First-principles data

Task: estimate the PW91 result for ordered Ge$_{0.125}$Si$_{0.875}$ (Pm, monoclinic).
Answer: calculated band gap 0.58 eV

Q: What does PW91 give for PtNiCu$_2$Al$_4$ (Pmm2, orthorhombic)?
A: The calculated band gap is 0.00 eV.

Task: estimate the PBE result for the ordered W$_{0.75}$Mo$_{0.25}$ (010) surface (Cmmm, orthorhombic) (6.7 Å film).
Answer: calculated band gap 0.00 eV

Task: estimate the PBEsol result for an atomically thin sheet of 3R-tungsten disulfide (2 layers).
Answer: calculated band gap 1.34 eV
When WS2 (R3m) is measured, the optical gap is 2.02 eV (film, 1 layer, photoluminescence band centre).

Q: What does PBEsol give for the CdPdO$_2$ (110) surface (Pmna, orthorhombic) (5.3 Å film)?
A: The calculated band gap is 0.64 eV.

Q: What does HSE06@PBE give for the (100) surface of SrCa2F6 (I4/mmm) (5.9 Å film)?
A: The calculated band gap is 7.27 eV.

Task: estimate the PBE+D3(BJ) result for ordered In$_{0.5}$Ga$_{0.5}$Se (R3m, rhombohedral).
Answer: calculated band gap 0.36 eV

Q: What does PBEsol give for RhCo (R$\bar{3}$m, rhombohedral)?
A: The calculated band gap is 0.00 eV.

Q: What does HSE06@PBE give for an atomically thin sheet of AlBN$_2$?
A: The calculated band gap is 4.59 eV.

Q: What does r2SCAN+rVV10 give for gray selenium (Se)?
A: The calculated band gap is 0.62 eV.
In the lab, it shows a band gap of 1.87 eV (trigonal).

Q: What does GW (G₀W₀@PBE) give for In$_2$ScAlN$_4$ (Cm, monoclinic)?
A: The calculated band gap is 1.84 eV.

Task: estimate the PBE+D4 result for an atomically thin sheet of ordered SiAs$_{0.5}$P$_{0.5}$ (Cm, monoclinic) (2 layers).
Answer: calculated band gap 1.12 eV

Q: What does PBEsol give for MoSn$_2$ (P6$_2$22, hexagonal)?
A: The calculated band gap is 0.19 eV.

Q: What does r2SCAN give for beta-Ga2O3 (C2/m)?
A: The calculated band gap is 3.02 eV.
Experiment gives it a band gap of 4.6 eV (beta, monoclinic, powder, 300 K, diffuse reflectance).

Task: estimate the PBE result for ordered Zn$_{0.25}$Cd$_{0.75}$Se (P$\bar{4}$3m, cubic).
Answer: calculated band gap 0.60 eV

Task: estimate the PW91 result for GaAl3N4 (Cm).
Answer: calculated band gap 3.58 eV
In experiments on GaAl3N4 (alloy, P63mc), the band gap is 5.2 eV (film, doped, 295 K, photoluminescence).

Q: What does PBE give for the α-lead fluoride (010) surface (5.8 Å film)?
A: The calculated band gap is 4.33 eV.
In the lab, bulk PbF2 (cubic, Fm-3m) shows a band gap of 5.0 eV.

Q: What does HSE06@PBE give for K$_2$MgH$_2$F$_2$ (I4/mmm, tetragonal)?
A: The calculated band gap is 5.95 eV.

Q: What does GLLB-SC give for chalcopyrite zinc tin phosphide (I$\bar{4}$2d, tetragonal)?
A: The calculated band gap is 1.81 eV.
In the lab, ZnSnP2 (I-42d) shows a band gap of 1.45 eV (chalcopyrite).

Task: estimate the HSE06 result for the WSn$_2$ (0001) surface (P6$_2$22, hexagonal) (12.5 Å film).
Answer: calculated band gap 0.00 eV

Task: estimate the RPBE result for the sphalerite-type cadmium selenide (110) surface (12.9 Å film).
Answer: calculated band gap 1.29 eV
When bulk CdSe (sphalerite, F-43m) is measured, the band gap is 1.7 eV (300 K, direct).

Q: What does r2SCAN+SOC give for the NbAlMo (11$\bar{2}$0) surface (P3m1, trigonal) (11.3 Å film)?
A: The calculated band gap is 0.00 eV.

Q: What does HSE06 give for Co₂HfSb₂Ti (R3m)?
A: The calculated band gap is 1.46 eV.

Q: What does r2SCAN+D3(BJ)-ATM give for the C54 titanium digermanide (100) surface (6.2 Å film)?
A: The calculated band gap is 0.00 eV.
In experiments on bulk TiGe2 (Fddd), the band gap is 0 eV (metallic, no gap).

Q: What does r2SCANh give for HfZrTi$_2$O$_8$ (P1, triclinic)?
A: The calculated band gap is 3.79 eV.

Task: estimate the WC result for the ordered Si$_{0.5}$Ge$_{0.5}$ (010) surface (Ama2, orthorhombic) (11.1 Å film, hydrogen-capped).
Answer: calculated band gap 1.10 eV
As measured, Si0.5Ge0.5 (alloy, amorphous) has an optical gap of 1.45 eV (film, hydrogenated a-Si,Ge:H, about 50 at.% Ge, glow discharge, Tauc plot).

Task: estimate the PBE+SOC result for the rock-salt indium nitride (001) surface (9.4 Å film).
Answer: calculated band gap 0.00 eV
Measurements on InN (phase not stated) find a band gap of 0.7 eV (298 K, low doping, approximate).

Q: What does MS2 give for Al$_6$As$_5$P (Cm, monoclinic)?
A: The calculated band gap is 1.84 eV.

Task: estimate the optB88-vdW result for an atomically thin sheet of antimony tribromide (SbBr$_3$) (C2/m, monoclinic) (4 layers).
Answer: calculated band gap 2.21 eV

Q: What does PBEsol give for PZT 50/50 (Pb$_2$ZrTiO$_6$) (I4mm, tetragonal)?
A: The calculated band gap is 2.17 eV.

Q: What does SCAN give for ordered AlAs$_{0.75}$P$_{0.25}$ (P$\bar{4}$3m, cubic)?
A: The calculated band gap is 1.68 eV.

Task: estimate the HSE06 result for anti-CdCl2-type Cs2O (R-3m).
Answer: calculated band gap 1.93 eV
As measured, it has a band gap of 2.0 eV.